Simulation summary

Tl2TeI6 (Fm-3m) was studied in GGA-PBEsol, where its calculated bandgap equals 0.9 eV. Experiment gives Tl2TeI6 (P21/c) an optical gap of 1.47 eV (optical).

PbTiO3 (Amm2) was studied in TPSS, where its calculated bandgap equals 2.2 eV.

Within GGA-PBE, ordered AlSb0.5As0.5 (R3m) (-1.6% biaxial strain in the (0001) plane) is found to have a lowest zone-center optical phonon frequency (negative if imaginary) of 58.78 cm-1.

HfZrCl8 (P2) (+1.5% biaxial strain in the (001) plane) was studied in PBE+D3(BJ), where its maximum first-shell bond length around chlorine equals 2.682 Å and its lattice strain Δd/d_0 of the (001) planes equals -0.553 %.